DFT results

Q: What does r²SCAN, from the Fermi surface give for PaP₃ [C2/m]?
A: The ⟨ħω_p⟩ is 2.49 eV.

Q: What does DFT-r2SCAN give for Ni3Zn5 [Cmmm]?
A: The total magnetic moment per atom is 0.00 μB/atom.

Task: estimate the r²SCAN+rVV10 result for SnS [Cmc2₁].
Answer: atomic volume 24.9 A^3/atom
Measurements on SnS (Pnma) find a volume of 24.31 Å³/atom (diffraction).

Task: estimate the DFT-r2SCAN result for ScGe₂ [Cmcm].
Answer: ω_ln 16.7 meV, intrinsic London penetration depth calculated with r²SCAN 43 nm, intrinsic coherence length ξ_0 from r²SCAN 584 nm, r2SCAN superconducting gap anisotropy on the Fermi surface 43 % and electron–phonon coupling constant times mean square phonon energy in r2SCAN 186 meV²

Task: estimate the DFT-r2SCAN result for Pt₃SrB₂ [P6/mmm].
Answer: atomic volume 14.5 A^3/atom

Q: What does DFT-r2SCAN give for TlRh₂Sc [Fm3̄m]?
A: The r2SCAN electron-phonon resistivity at 300 K in the lowest-resistivity direction is 11.38 μΩ-cm, the ρ_max/ρ_min over crystal directions in r2SCAN is 1, the Ziman resistivity ρ_e-ph at T = 77 K (r²SCAN) is 1.95 μΩ-cm, the phonon-limited (1/ρ)(dρ/dT) at T = 300 K from r2SCAN is 0.36 % per K, the τ_Drude(300 K) is 41.4 fs and the r2SCAN plasma frequency is 3.22 eV.

Q: What does DFT-r2SCAN give for TiCa₂GeN₄ [I4̄]?
A: The calculated band-gap energy is 3.29 eV.

Task: estimate the PBEsol, from the optical spectrum result for YLu₂S₄ [C2/m] (wavelength: 633, thickness: 10).
Answer: plasma frequency ω_p of the free electrons 3.53 eV

Task: estimate the r²SCAN, from the optical spectrum result for Ni₂HfSi₂ [I4/mmm].
Answer: plasma frequency ω_p of the free electrons 5.49 eV

Task: estimate the DFT-r2SCAN result for WSnO₄ [P2₁/c].
Answer: calculated Kane energy E_P of the lowest direct interband transition 0.21 eV

Q: What does DFT-r2SCAN give for TcNb₄Te₄ [I4/m]?
A: The calculated band-gap energy is 0.00 eV.

Q: What does r²SCAN with independent particles and HSE06's gap give for YAH (AlYO₃)?
A: The Abbe number V_d is 53.1.